Calculations on PdSe2 in C2/c with hybrid DFT (HSE06) yield a calculated least direct gap of 0.75 eV. Calculations on Sr2Ir3O8 in C2/m, #12 with DFT (r2SCAN) yield an elongation of the equilibrium shape of 1.18, a flatness of the equilibrium shape of 1.178, a share of the equilibrium shape on its main form of face of 30 %, a mean surface energy of the equilibrium shape of 1.00 J/m², a formation energy of a 5 nm particle of -1.496 eV per atom and a sphericity of the equilibrium shape of 0.92. Calculations on ordered Cd0.5Zn0.5Se in I-42d, #122 with r2SCAN+rVV10 yield a magnetic moment of 0.00 μB/atom. With DFT (r2SCAN), we obtain for Sr2Zn5Ga3 in P4mm, #99 a magnetic moment of 0.00 μB/atom. Calculations on a (110)-oriented surface of zincblende Ge0.5Si0.5 (atoms: as cut, against: water) with HSE06, as a correction to r2SCAN+rVV10 yield an ionisation energy by HSE06 of 5.32 eV and an electron affinity by HSE06 of 4.24 eV. With DFT (r2SCAN), we obtain for a (10-10)-oriented surface of Fe3Al2Ge in P-3m1, #164 a work function of 4.43 eV. With DFT (r2SCAN), we obtain for the Fe interstitial in ScZr3N4 in Pm-3m, #221 a volume that one added Fe atom takes up of 14.5 Å³ and a change of the cell's net moment with one Fe atom added of 0.00 μB. Calculations on LiSbF4 in P21/c, #14 with G0W0 with spin-orbit coupling yield a calculated band gap of 8.46 eV. With DFT (r2SCAN), we obtain for Cd2SiO4 in Pnma, #62 a bulk modulus of 71 GPa. As measured, Cd2SiO4 (Fddd) has a bulk modulus of 119.2 GPa (single crystal, 298 K, single-crystal X-ray diffraction in a diamond-anvil cell to 9.51 GPa). With r2SCAN+rVV10, we obtain for CaZrNi2As2 in P-3m1, #164 a formation energy of -0.97 eV/atom. Calculations on Li5Ni2CoMn2O10 in P1, #1 with r2SCAN+U+rVV10 yield a density of 4.76 g/cm³ and an energy above competing phases of 20 meV/atom. Calculations on Pd6S in P-31c, #163 with DFT (r2SCAN) yield a density of 10.38 g/cm³, an energy above competing phases of 4 meV/atom, a cohesive energy of 4.09 eV/atom and a states at Fermi level of 0.57 per eV per atom. With r2SCAN+rVV10, we obtain for La3IrCl3 in I4132 a density of 5.70 g/cm³, an energy above competing phases of 12 meV/atom, a cohesive energy of 5.43 eV/atom and a states at Fermi level of 0.49 per eV per atom. Calculations on DyCuIn5 in P4/mmm, #123 with DFT (LDA) (remark: 4f moments left out) yield a magnetic moment of 0.00 μB/atom. Calculations on BaSr3Sn4O12 in Pm with DFT (r2SCAN) yield an electronic permittivity by r2SCAN of 4.07. With hybrid DFT (HSE06), we obtain for SrCr2O4 in Pmmn a calculated least direct gap of 4.84 eV, a density of 4.86 g/cm³ and an energy above competing phases of -81 meV/atom.